Calculated properties

crystal	symmetry	system	method	calculated minimum direct band gap [eV]	observed
GaBa$_{2}$Se$_{4}$	P2$_{1}$/c	r2SCAN+rVV10 optimized structure	B3LYP	2.32	band gap 1.63 eV (UV/vis/NIR diffuse reflectance)
orthorhombic SiP	Cmc21	-	r2SCAN-L	1.71	band gap 1.71 eV
KSb$_{5}$S$_{8}$	Pc	-	HSE06, corrected for spin-orbit coupling	2.30	optical gap 1.82 eV (crystalline)
1T-ZrSe2	P-3m1	-	r2SCAN-L	1.33	smallest direct gap 1.61 eV